DFT results

compound	space group	system	lab value	method	remark	result
Pb3ZrTi2O9	P4mm	(001)-plane biaxial strain: -0.75%	-	GGA-PBE	-	volume 14 Å³/atom
Heusler Ni2MnSb	Fm-3m	-	volume = 13.50 Å³/atom (diffraction)	PET-OMat-S (machine-learned potential)	-	volume 14 Å³/atom
BAl7N8	Pm	-	-	GGA-PBE	-	calculated smallest direct gap 3.922 eV
Sc5InN6	C2/m	(100)-plane biaxial strain: +0.5%	-	GGA-PBEsol	-	energy relative to the unstrained cell 0.726 meV/atom; mean in-plane stress, positive in tension 2.259 GPa
Sb2Fe2P3Cl3	Pmm2	-	-	SevenNet-l3i5 (machine-learned potential)	doubtful: it relaxed to a cell whose proportions differ from the given one's by over 8%	lowest optical phonon at the zone centre (negative if imaginary) -83.61 cm⁻¹
MgIn2As2	R-3m	-	-	r²SCAN	-	volume 25 Å³/atom
orthorhombic ZnSiN2	Pna2_1	under uniaxial strain of +1.5% in the [100] direction, other dimensions fixed	-	r2SCAN+rVV10	-	hole mass (harmonic mean over directions) 1.133 m_e
double perovskite Ca2FeOsO6	-	-	-	PBE+U	-	volume 12 Å³/atom
Fe3Pd	P-6m2	-	-	revPBE	-	calculated band gap 0.0 eV
Sn2PO4Cl	Ama2	(001)-plane biaxial strain: +1.6%	Sn2PO4Cl (Ama2): a = 13.52, b = 8.673, c = 4.74 Å (diffraction, on the paper's own axes)	GGA-PBEsol	-	lattice constant a 13.29 Å; lattice constant b 9.034 Å; lattice constant c 4.709 Å; density 4.322 g/cm³; mean distance to the nearest neighbour 1.889 Å; shortest distance from O to its first shell of neighbours 1.539 Å
MgAu3	Pm-3m	-	-	DFT-LDA	-	density of states within about 0.2 eV of the Fermi level 0.315 states/eV per atom
ordered Al0.5Ga0.5As	P-4m2	(001)-plane biaxial strain: -0.8%	-	GGA-PBE	-	energy relative to the unstrained cell 1.040 meV/atom; mean in-plane stress, positive in tension -0.882 GPa
BaPbZr2O6	I4mm	-0.5% [100] uniaxial strain	-	GGA-PBEsol	-	energy relative to the unstrained cell 0.266 meV/atom; uniaxial stress, positive in tension -1.020 GPa
InAl2Sb2As	Imm2	-	-	GGA-PBEsol	-	energy of formation -0.2 eV/atom
BaGeO3	P6_3/mmc	-	-	MACE-MPA-0 (machine-learned potential)	-	volume 15 Å³/atom
CoAuSi2As2	R3m	-	-	GGA-PBEsol	-	energy of formation 0.0 eV/atom
Ca2MgH4P2O10	P-1	-	-	r²SCAN	-	hole mass (harmonic mean over directions) 2.977 m_e
ordered Cu2Sn0.5Si0.5O4	P2/m	(001)-plane biaxial strain: +1.5%	-	r²SCAN	-	density of states within about 0.4 eV of the Fermi level 0.494 states/eV per atom
alpha-quartz SiO2	-	-	SiO2 (P42/mnm): optical gap = 8.75 eV (single crystal, 290 K, optical absorption threshold)	HSE	-	calculated smallest direct gap 7.972 eV
Gd3O4Br	Cmcm	-	-	PBE+U	-	lattice constant a 4.149 Å; lattice constant b 12.02 Å; lattice constant c 11.92 Å
cubic perovskite FeBiO3	-	-	-	DFT-LDA	doubtful: it includes the strain energy of another functional's geometry	energy of formation -1.4 eV/atom
Pb2ZnO3	P4mm	-	-	rev-vdW-DF2	doubtful	lattice constant c 13.41 Å
ordered Cd3Sb1.5As0.5	R-3m	-	-	r²SCAN	-	volume 30 Å³/atom
GdPtHgAg	F-43m	-	-	PBEsol+U	-	density of states within about 0.2 eV of the Fermi level 0.501 states/eV per atom; mean Fermi velocity 7.128 10⁵ m/s; spin polarisation near the Fermi level 13.38 %; largest spin moment on one atom 7.073 μB
ordered Mg0.5Zn0.5SiN2	Pc	sheared by +1.8% between the [010] and [001] axes	-	GGA-PBE	-	mean distance to the nearest neighbour 1.832 Å; shortest distance from Mg to its first shell of neighbours 2.071 Å; longest distance from Mg to its first shell of neighbours 2.127 Å
ordered GaP0.5As0.5	F-43m	-	-	DFT-LDA	-	energy relative to the P-4m2 order 1.518 meV/atom
Cu4PdNiSn2	Pmm2	-1% biaxial strain in the (001) plane	-	GGA-PBEsol	-	calculated band gap 0.0 eV
Ru2PtNi	P4/mmm	+1.2% [100] uniaxial strain	-	GGA-PBE	-	density of states within about 0.2 eV of the Fermi level 1.636 states/eV per atom; mean Fermi velocity 3.096 10⁵ m/s; energy relative to the unstrained cell 1.578 meV/atom; uniaxial stress, positive in tension 3.314 GPa
In2AlP3	P-3m1	P-3m1 order with 17% unlike pairs	-	GGA-PBE	-	density 4.946 g/cm³; mean distance to the nearest neighbour 2.665 Å; lattice constant a 3.816 Å; lattice constant c 18.61 Å
KLaSn2O6	P4/mmm	+2.4% biaxial strain in the (001) plane, other dimensions held	-	GGA-PBEsol	-	calculated smallest direct gap 1.602 eV
Y3TlZnP4	P-43m	+1.6% uniaxial strain along [111]	-	GGA-PBE	-	mean electron mass 0.67 m_e
titanite (CaTiSiO5)	C2/c	-	volume = 11.43 Å³/atom (diffraction)	SevenNet-0 (machine-learned potential)	-	volume 12 Å³/atom